Computed values

We ran rev-vdW-DF2 on a 2D form of Ga1 S1 and found that its ionization potential is 6.27 eV.
When ordered LiTa0.5Nb0.5O3 (space group R3, rhombohedral) is calculated with r²SCAN (remark: doubtful), the average electron effective mass is 1.30 m_0.
We ran SevenNet-0 (machine-learned potential) on delta-NbN and found that its volume per atom is 11.0 Å3/atom. Measurements on it find a volume of 10.47 Å³/atom (diffraction).
We ran GGA-PBEsol on a 2D form of Mo1 S4 Se2 W2 and found that its cell parameter a is 3.185 angstrom, its b lattice parameter is 16.54 angstrom, its mean distance to the closest neighbouring atom is 2.422 angstrom, its out-of-plane distance between the outermost atoms is 3.299 angstrom, its shortest W–X distance (X in the first shell) is 2.391 angstrom and its longest W–neighbour distance in the first coordination sphere is 2.518 angstrom.
When Bi6 Se2 Te7 (space group C2/m, monoclinic) is calculated with rev-vdW-DF2, the harmonic mean of the directional hole effective masses is 0.114 m_0.
We ran GGA-PBEsol on ordered CdS0.5Se0.5 (space group P3m1, trigonal) (+2.25% biaxial strain in the (11-20) plane) and found that its calculated energy band gap is 0.42 eV.
We ran GGA-PBE on Cu5 La2 Ni5 (space group Amm2, orthorhombic) and found that its density of states within about 0.4 eV of the Fermi energy is 0.553 states/eV per atom.
When ordered Mg0.5Zn0.5Ga2O4 (space group F-43m, cubic) is calculated with SevenNet-0+D3(BJ) (machine-learned potential), the lowest zone-centre optic mode frequency (negative when imaginary) is 117.2 cm⁻¹.
When O3 Pb1 Zr1 (space group Cmcm, orthorhombic) (+0.8% uniaxial strain along [100]) is calculated with r²SCAN, the calculated energy band gap is 2.57 eV.
When RbLiAu2 (space group P4/mmm) (at 2 GPa) is calculated with GGA-PBEsol, the cell parameter a is 3.240 angstrom, the lattice parameter c is 7.802 angstrom, the theoretical density is 9.863 g/cc and the mean distance to the closest neighbouring atom is 2.832 angstrom.
We ran MACE-MPA-0 (machine-learned potential) on Ba2 Nb1 O6 Ti1 (space group P4/mmm, tetragonal) and found that its Voigt–Reuss–Hill shear modulus is 87.57 GPa, its Hill-averaged Young's modulus is 221.7 GPa, its Poisson's ratio (Voigt–Reuss–Hill average) is 0.266, its polycrystalline P-wave velocity is 6.680 km s⁻¹, its S-wave velocity of the polycrystalline material is 3.771 km s⁻¹ and its θD from the mean sound velocity is 520.7 K.
When 2H-MoTe2 (+3.6% uniaxial strain along [1-100]) is calculated with r2SCAN+rVV10 (remark: doubtful), the average electron effective mass is 0.58 m_0.